As measured, SrCu2Si2 (I4/mmm) has a volume of 17.64 Å³/atom (diffraction).
Task: estimate the r2SCAN result for SrCu2Si2 (I4/mmm).
Answer: volume per atom 17.2 Å³/atom

Task: estimate the r2SCAN result for Sr8Ag (I4/mmm).
Answer: volume per atom 49.4 Å³/atom

Task: estimate the r2SCAN result for orthorhombic Y<sub>4</sub>Co<sub>3</sub>Ni (Pmm2).
Answer: volume per atom 20.7 Å³/atom

Task: estimate the r2SCAN result for Mn2S3 (R-3).
Answer: volume per atom 18.4 Å³/atom